Formula  Symmetry  Theory  Calculated bandgap energy [eV]  expt.
In₆S₇  P2₁/m, no. 11  HSE06  0.92  band gap 0.75 eV (intrinsic dark conductivity)